{"formula": "trigonal magnesium cadmium mercury sulfide MgCdHgS3", "sg": "P3m1", "xc": "PET-OMAD-S (machine-learned potential)", "V/N [Å^3/atom]": 24.2}
{"formula": "KLi6BiO6", "sg": "R-3m", "case": "+1.5% uniaxial strain along [1-100]", "xc": "PET-OMAD-S+D3(BJ) (machine-learned potential)", "V/N [Å^3/atom]": 10.3, "observed": "unstrained KLi6BiO6 (R-3m): volume 10.65 Å³/atom (293 K, diffraction)"}
{"formula": "rhombohedral ordered Sn0.5Ge0.5Te", "sg": "R-3m", "case": "+3.6% biaxial strain in the (0001) plane, other dimensions held", "xc": "DFT-PBEsol", "minimum optical phonon frequency ω_min at the Γ point (imaginary modes negative) [1/cm]": -76.23}
{"formula": "Cu", "sg": "Fm-3m", "xc": "DFT-PBE", "average DOS within approximately ±0.2 eV of the Fermi level [states/eV per atom]": 0.305, "Fermi-surface average of v_F [10⁵ m/s]": 10.88, "shear modulus (VRH average) [GPa]": 49.66, "Young's modulus (Voigt–Reuss–Hill average) [GPa]": 133.1, "elastic tensor component C11 [GPa]": 173.1, "elastic tensor component C12 [GPa]": 121.8, "observed": "shear modulus 45 GPa (approximate), Young's modulus 125 GPa (fcc, 298 K), C11 168.4 GPa (cubic, single crystal, 298 K), C12 121.4 GPa (single crystal, 300 K)"}
{"formula": "tetragonal niobium phosphide NbP", "sg": "I4_1md", "case": "+3% biaxial strain in the (110) plane", "xc": "DFT-PBEsol", "remark": "without LO-TO splitting", "highest-frequency Γ mode without LO–TO splitting [1/cm]": 372, "observed": "unstrained NbP (non-centrosymmetric body-centred tetragonal (NbAs type), I41md): highest zone-centre phonon 389.2 cm⁻¹ (single crystal, 300 K, polarized micro-Raman)"}
{"formula": "orthorhombic scandium tantalum boride ScTaB2", "sg": "Pmn2_1", "xc": "DFT-PBEsol", "V/N [Å^3/atom]": 11.9}
{"formula": "trigonal In3GaSe3S", "sg": "P3m1", "case": "-0.8% biaxial strain in the (0001) plane", "xc": "PET-OMat-S+D3(BJ) (machine-learned potential)", "V/N [Å^3/atom]": 27.0}
{"formula": "rhombohedral TaVCSi", "sg": "R3m", "case": "+2.25% biaxial strain in the (0001) plane", "xc": "DFT-PBE", "average DOS within approximately ±0.2 eV of the Fermi level [states/eV per atom]": 0.844, "Fermi-surface average of v_F [10⁵ m/s]": 3.590, "energy relative to the unstrained structure [meV atom⁻¹]": 8.490, "mean in-plane stress σ_∥ (positive = tensile) [GPa]": 4.854}
{"formula": "orthorhombic Mn-Fe-Pt compound MnFe2Pt", "sg": "Pmm2", "case": "+3% uniaxial strain along [010]", "xc": "DFT-PBE", "remark": "doubtful", "longest Fe bond length in the first coordination shell [Å]": 3.110}
{"formula": "hexagonal rubidium silver telluride Rb5AgTe3", "sg": "P-62m", "xc": "DFT (LDA)", "V/N [Å^3/atom]": 43.5}
{"formula": "rhombohedral potassium zinc arsenide K4ZnAs2", "sg": "R-3m", "xc": "DFT-PBEsol", "incompressibility [GPa]": 17}
{"formula": "Ga3Al3N5As", "sg": "Cm", "case": "+1% biaxial strain in the (010) plane", "xc": "DFT-PBE", "average DOS within approximately ±0.4 eV of the Fermi level [states/eV per atom]": 0.054, "energy relative to the unstrained structure [meV atom⁻¹]": 1.717, "mean in-plane stress σ_∥ (positive = tensile) [GPa]": 2.146}
{"formula": "Hf2Ti5N7", "sg": "C2/m", "case": "C2/m order with 52% unlike pairs", "xc": "DFT-PBE", "heat of formation [eV atom⁻¹]": -1.80}
{"formula": "tetragonal hafnium oxide HfO2", "sg": "P4_2/nmc", "case": "-3% biaxial strain in the (001) plane", "xc": "DFT-PBEsol", "calculated min. direct gap [eV]": 4.632, "observed": "unstrained HfO2 (monoclinic, P21/c): smallest direct gap 5.61 eV (powder, 300 K, diffuse reflectance)"}
{"formula": "tetragonal In2GaBAs4", "sg": "I-4", "case": "-2% biaxial strain in the (100) plane", "xc": "HSE06@PBE", "calculated energy band gap [eV]": 1.13}
{"formula": "monoclinic In2SbBi", "sg": "P2_1/m", "case": "+0.8% biaxial strain in the (001) plane", "xc": "PET-OMAD-S (machine-learned potential)", "V/N [Å^3/atom]": 28.5}
{"formula": "tetragonal strontium zirconium tin oxide Sr2ZrSnO6", "sg": "I4/m", "case": "+1.5% biaxial strain in the (001) plane, other dimensions held", "xc": "rigid-ion Morse (force field)", "energy relative to the unstrained structure [meV atom⁻¹]": 6.431, "mean in-plane stress σ_∥ (positive = tensile) [GPa]": 4.813}
{"formula": "SnSSe", "sg": "P-3m1", "case": "at 2 GPa", "xc": "DFT-r2SCAN", "calculated energy band gap [eV]": 0.81, "observed": "SnSSe (alloy, P-3m1): band gap 1.59 eV (nanostructure, diffuse reflectance)"}
{"formula": "tetragonal Na-Cd-Tl compound Na4CdTl3", "sg": "P-4m2", "xc": "PBE+D3(BJ)", "remark": "doubtful", "average DOS within approximately ±0.2 eV of the Fermi level [states/eV per atom]": 0.283}
{"formula": "InSb3Te6", "case": "ultrathin sheet", "xc": "DFT-PBEsol", "average nearest-neighbour interatomic distance [Å]": 2.972, "z_max − z_min of the atomic positions [Å]": 7.296, "unit-cell edge length a [Å]": 4.242, "cell parameter along the b axis [Å]": 7.291, "avg. NN distance at the In site (6 neighbors) [Å]": 3.003}
{"formula": "CdSnGe2O4", "sg": "Cm", "xc": "DFT (LDA)", "remark": "doubtful: it includes the strain energy of another functional's geometry", "heat of formation [eV atom⁻¹]": -1.26}
{"formula": "Al5P3As2", "sg": "R3m", "case": "+1% uniaxial strain along [0001]", "xc": "DFT-PBE", "energy relative to the unstrained structure [meV atom⁻¹]": 0.927, "uniaxial stress (tension positive) [GPa]": 1.358}
{"formula": "rhombohedral scandium niobium carbide ScNbC2", "sg": "R-3m", "case": "-0.5% biaxial strain in the (0001) plane", "xc": "DFT-PBE", "V/N [Å^3/atom]": 11.7}
{"formula": "trigonal ruthenium zirconium nitride RuZr2N3", "sg": "P-3m1", "xc": "AM05", "remark": "doubtful: it includes the strain energy of another functional's geometry", "heat of formation [eV atom⁻¹]": -1.11}
{"formula": "Cu3Au-type MnPt3", "xc": "DFT-r2SCAN", "V/N [Å^3/atom]": 15.0, "observed": "volume 14.83 Å³/atom (diffraction)"}
{"formula": "Mg4SeTe3", "sg": "Cm", "case": "+3% biaxial strain in the (001) plane", "xc": "DFT-PBEsol", "energy relative to the unstrained structure [meV atom⁻¹]": 7.061, "mean in-plane stress σ_∥ (positive = tensile) [GPa]": 1.189}
{"formula": "tetragonal potassium scandium niobium oxide KScNb2O6", "sg": "P4/mmm", "xc": "MS2", "average DOS within approximately ±0.2 eV of the Fermi level [states/eV per atom]": 0.491}
{"formula": "NaCl-type NaI", "xc": "DFT-r2SCAN", "V/N [Å^3/atom]": 33.3, "observed": "volume 33.90 Å³/atom (diffraction)"}
{"formula": "wurtzite InSb", "sg": "P63mc", "xc": "PBE0", "calculated min. direct gap [eV]": 0.618, "observed": "InSb (cubic, F-43m): band gap 0.18 eV (300 K)"}
{"formula": "Y6ScAlN8", "sg": "C2/m", "xc": "PET-OMAD-S (machine-learned potential)", "shear modulus (VRH average) [GPa]": 110.4, "Young's modulus (Voigt–Reuss–Hill average) [GPa]": 272.8}
{"formula": "monoclinic palladium nickel silicide PdNi3Si4", "sg": "Pm", "case": "+2% uniaxial strain along [001], other dimensions held", "xc": "DFT-PBEsol", "remark": "doubtful: the k-mesh, or the interpolation on it, may be too coarse", "average DOS within approximately ±0.2 eV of the Fermi level [states/eV per atom]": 0.308}
{"formula": "monoclinic tantalum vanadium oxide Ta3VO10", "sg": "Pm", "xc": "GLLB-SC", "remark": "doubtful", "reciprocal of the direction-averaged inverse hole effective mass [m₀]": 3.702}